Computed values

As measured, AgZn (Pm-3m) has a C11 of 101.9 GPa (ultrasonic pulse-echo data of Matsuo 1980) and a C44 of 54.8 GPa (ultrasonic pulse-echo data of Matsuo 1980). PET-MAD-S 1.6 (machine-learned potential) gives β′-AgZn in Pm-3m an isotropic shear modulus μ (Hill approximation) of 20.22 GPa, an E_VRH of 56.40 GPa, an elastic tensor component C11 of 90.78 GPa, an elastic tensor component C12 of 88.05 GPa, an elastic tensor component C44 of 61.00 GPa and a VRH Poisson's ratio of 0.394. PET-OMAD-S+D3(BJ) (machine-learned potential) gives Ga5P2As2Sb in Cm an isotropic shear modulus μ (Hill approximation) of 37.71 GPa and an E_VRH of 96.18 GPa. PET-OMat-S (machine-learned potential) gives Hf2WGeO8 in P2 an isotropic shear modulus μ (Hill approximation) of 26.02 GPa, an E_VRH of 73.13 GPa, a VRH Poisson's ratio of 0.406, an aggregate compressional wave velocity VP of 4.769 km/s, a vt (polycrystal) of 1.902 km/s and a Debye temperature ΘD from the average sound velocity of 264.5 K. MACE-MPA-0 (machine-learned potential) gives Mn2CuAgIn8 in P422 an isotropic shear modulus μ (Hill approximation) of 19.96 GPa, an E_VRH of 53.20 GPa, an elastic tensor component C11 of 76.39 GPa, an elastic tensor component C12 of 46.02 GPa, an elastic tensor component C13 of 38.94 GPa and an elastic tensor component C33 of 76.18 GPa. As measured, MgO (Fm-3m) has a Young's modulus of 310 GPa (at room temperature, on a single crystal). As measured, unstrained MgO (Fm-3m) has a shear modulus of 130 GPa and a Poisson's ratio of 0.18 (298 K). MACE-MPA-0 (machine-learned potential) predicts that magnesium oxide in F-43m (on the lattice of ZnO) has an isotropic shear modulus μ (Hill approximation) of 51.36 GPa, an E_VRH of 131.9 GPa, an elastic tensor component C11 of 135.8 GPa, an elastic tensor component C12 of 84.52 GPa, an elastic tensor component C44 of 81.51 GPa and a VRH Poisson's ratio of 0.284. In the lab, LiTaO3 (R3c) shows a shear modulus of 92.02 GPa (trigonal, 298 K, Hill average of measured adiabatic single-crystal elastic constants), a Young's modulus of 200 GPa (approximate value), a C11 of 230 GPa, a C12 of 47 GPa (single crystal, 298 K, constant field), a C13 of 80 GPa (trigonal, single crystal, 293 K, ultrasonic) and a C33 of 275 GPa (single crystal, 298 K, constant field). SevenNet-0 (machine-learned potential) predicts that ferroelectric LiTaO3 in R3c has an isotropic shear modulus μ (Hill approximation) of 71.96 GPa, an E_VRH of 178.3 GPa, an elastic tensor component C11 of 197.2 GPa, an elastic tensor component C12 of 53.38 GPa, an elastic tensor component C13 of 75.44 GPa and an elastic tensor component C33 of 230.4 GPa. In experiments on BP (F-43m), the shear modulus is 136 GPa, the Young's modulus is 324 GPa, the C11 is 315 GPa (cubic, single crystal, 298 K), the C12 is 100 GPa (293 K) and the C44 is 160 GPa (293 K). DFT (LDA) gives cubic boron phosphide an isotropic shear modulus μ (Hill approximation) of 167.9 GPa, an E_VRH of 381.3 GPa, an elastic tensor component C11 of 355.9 GPa, an elastic tensor component C12 of 83.85 GPa and an elastic tensor component C44 of 193.2 GPa. SevenNet-0 (machine-learned potential) gives W3VGeSi7 in Imm2 an isotropic shear modulus μ (Hill approximation) of 62.20 GPa and an E_VRH of 169.1 GPa. SevenNet-l3i5+D3(BJ) (machine-learned potential) predicts that Al2PAs in P-4m2 has an isotropic shear modulus μ (Hill approximation) of 36.42 GPa, an E_VRH of 95.99 GPa, an elastic tensor component C11 of 145.9 GPa, an elastic tensor component C12 of 42.54 GPa, an elastic tensor component C13 of 73.22 GPa and an elastic tensor component C33 of 121.0 GPa. MACE-MPA-0 (machine-learned potential) gives CoAg3 in Pmmm an isotropic shear modulus μ (Hill approximation) of 33.30 GPa, an E_VRH of 89.84 GPa, a VRH Poisson's ratio of 0.349, an aggregate compressional wave velocity VP of 3.842 km/s, a vt (polycrystal) of 1.850 km/s and a Debye temperature ΘD from the average sound velocity of 244.1 K. MACE-MPA-0+D3(BJ) (machine-learned potential) gives NaLiS2 in P-6m2 an isotropic shear modulus μ (Hill approximation) of 11.53 GPa, an E_VRH of 31.01 GPa, a largest normal-mode wavenumber at the simulation cell's Brillouin-zone center of 456.6 cm-1, an energy difference ΔE with respect to the P63/mmc ordered configuration of 43.95 meV/atom, a VRH Poisson's ratio of 0.345 and an aggregate compressional wave velocity VP of 4.792 km/s. SevenNet-0 (machine-learned potential) predicts that Mg3O2S in P-3m1 has an isotropic shear modulus μ (Hill approximation) of 53.22 GPa, an E_VRH of 134.6 GPa, an elastic tensor component C11 of 177.3 GPa, an elastic tensor component C12 of 84.61 GPa, an elastic tensor component C13 of 37.92 GPa and an elastic tensor component C33 of 185.8 GPa.